First-principles data

crystal & space group & functional & volume [Å³/atom] & measured \\
\hline
BaTi2O5 & C2 & HSE06 & 12.7 & volume 12.70 Å³/atom (293 K, diffraction) \\